Calculated properties

r2SCAN+rVV10 run on P4S10 in Cc finished: magnetization M = 0.00 μB per atom
r2SCAN+rVV10 run on LaSbTe3 in Pm finished: magnetization M = 0.00 μB per atom
r2SCAN+U run on BaAg2MnO6 in P-1 (remark: the magnetic order is undecided) finished: magnetization M = 0.30 μB per atom
r2SCAN run on tetragonal tungsten bronze Sr3Nb5O15 finished: magnetization M = 0.00 μB per atom
r2SCAN+rVV10 run on TiPt3Sb5 in P1 (remark: the magnetic order is undecided) finished: magnetization M = 0.01 μB per atom
r2SCAN+rVV10 run on Ru2P2Se in C2/m finished: magnetization M = 0.02 μB per atom
r2SCAN+rVV10 run on Y4InN5 in R-3m finished: magnetization M = 0.00 μB per atom
r2SCAN run on SrCuMn2O5 in Pnma finished: magnetization M = 0.00 μB per atom
r2SCAN+U run on Cu3GaO6 in Ibca finished: magnetization M = 0.00 μB per atom
r2SCAN run on cubic Laves phase YCo2 in Fd-3m finished: magnetization M = 0.67 μB per atom [observed: YCo2 (amorphous): saturation moment per atom = 1.07 μB (approximate, moment per Co atom)]
r2SCAN run on YMg2Pt in Cmcm finished: magnetization M = 0.00 μB per atom
r2SCAN+rVV10 run on Y3O4 in P2_1/c finished: magnetization M = 0.00 μB per atom
r2SCAN run on Sc3HfH8 in Cmmm finished: magnetization M = 0.00 μB per atom
r2SCAN run on LaTiBi in P4/nmm finished: magnetization M = 0.59 μB per atom
r2SCAN+rVV10 run on PtHf2S5 in Cmcm finished: magnetization M = 0.00 μB per atom
r2SCAN+rVV10 run on Bi2SnS5 in R-3m finished: magnetization M = 0.00 μB per atom
r2SCAN+rVV10 run on TiNb4Te8 in P6_3/mmc (remark: the magnetic order is undecided) finished: magnetization M = 0.00 μB per atom
r2SCAN run on Ga2AlB3 in P6_3/mmc finished: magnetization M = 0.00 μB per atom
r2SCANh run on CuBeO2 in P4_2/mmc finished: magnetization M = 0.00 μB per atom
r2SCAN run on baddeleyite-type TiO2 finished: magnetization M = 0.00 μB per atom
r2SCAN+rVV10 run on InAlSnO5 in P2/m finished: magnetization M = 0.00 μB per atom
r2SCAN run on MnCoNiAl in Pmmm finished: magnetization M = 1.24 μB per atom [observed: MnCoNiAl (alloy, Pm-3m): saturation moment per atom = 1.17 μB (0 K, VSM at 1.5 T)]
r2SCAN run on MnAl2 in I4_1/amd finished: magnetization M = 0.94 μB per atom
r2SCAN+rVV10 run on marcasite-type RuP2 finished: magnetization M = 0.00 μB per atom